Simulation summary

With HSE06@PBE, we obtain for ilmenite-type MgGeO₃ a theoretical VBM–CBM gap of 6.07 eV. Experimentally, MgGeO3 (Pbca) has an optical gap of 5.68 eV (polycrystal, 295 K, diffuse reflectance).
With DFT (r2SCAN), we obtain for TiWS₂Se₂ [P6̄m2] a near-Fermi-level density of states (DOS, window half-width ≈ 0.2 eV) of 0.111 states/eV per atom.
With DFT (r2SCAN), we obtain for Ir4CdAlB4 [C2/m] a near-Fermi-level density of states (DOS, window half-width ≈ 0.2 eV) of 0.222 states/eV per atom.
Calculations on La2ScAlO6 [I4/m] (+0.8% biaxial strain in the (001) plane) with DFT (PBEsol) yield a length of lattice vector a of 5.538 Å, a c-axis length of 7.813 Å, a volumetric mass density of 6.178 g/cc, a mean distance to the closest neighbouring atom of 2.032 Å, a minimum distance from Al to its nearest neighbors of 1.872 Å and a longest Al bond length in the first coordination shell of 1.933 Å.
Calculations on GeSiO₄ [C2] (+4.5% uniaxial deformation along [001]) with DFT (r2SCAN) (remark: doubtful) yield a mh* (harmonic average over directions) of 3.318 mₑ and a total energy per atom referenced to zero strain of 1.738 meV per atom.
Calculations on Sn₃GeSi₂N₈ [Pm] (biaxially strained by +2% in the (001) plane) with DFT (PBE) (remark: doubtful) yield a mh* (harmonic average over directions) of 2.071 mₑ.
With DFT (r2SCAN), we obtain for AlInN₂ [P3m1] a ΘD (elastic) of 548.5 K.
Calculations on SnIn₃ [Pmmn] with DFT (PBEsol) yield an atomic volume of 25.9 Å³/atom.
Calculations on Ge₂SSe [Pmn2₁] with GLLB-SC yield a theoretical VBM–CBM gap of 1.79 eV. In experiments on Ge2SSe (alloy, Pnma), the band gap is 1.28 eV (optical absorption).
Calculations on Al₄Se₃S [P3m1] (with the lattice vectors of Ga₄Se₃S) with PBEsol+D3 yield a me* of 0.52 mₑ.
With DFT (PBE), we obtain for SnNiAg₂ [Pmmn] an atomic volume of 17.3 Å³/atom.
Calculations on ZrN [Fm3̄m] (at 10 GPa) with DFT (PBEsol) yield a near-Fermi-level density of states (DOS, window half-width ≈ 0.2 eV) of 0.313 states/eV per atom and a mean Fermi speed of 10.69 10⁵ m/s.
Calculations on Ta3VO10 [Pm] (-0.8% biaxial strain in the (001) plane) with DFT (PBEsol) yield a length of lattice vector a of 3.848 Å, a b-axis length of 3.760 Å, a c-axis length of 12.79 Å, a volumetric mass density of 6.762 g/cc, a mean distance to the closest neighbouring atom of 1.861 Å and a minimum distance from Ta to its nearest neighbors of 1.871 Å.
With DFT (PBE), we obtain for SnZnO2 [C2/m] a theoretical VBM–CBM gap of 0.00 eV.
Calculations on rutile-type RuO₂ (biaxially strained by +1.2% in the (001) plane) with DFT (r2SCAN) yield a near-Fermi-level density of states (DOS, window half-width ≈ 0.2 eV) of 0.522 states/eV per atom.
With DFT (PBEsol), we obtain for ScYO₃ [Pm3̄m] (remark: doubtful: it includes the strain energy of another functional's geometry) a ΔE relative to P3m1 of 404.4 meV per atom.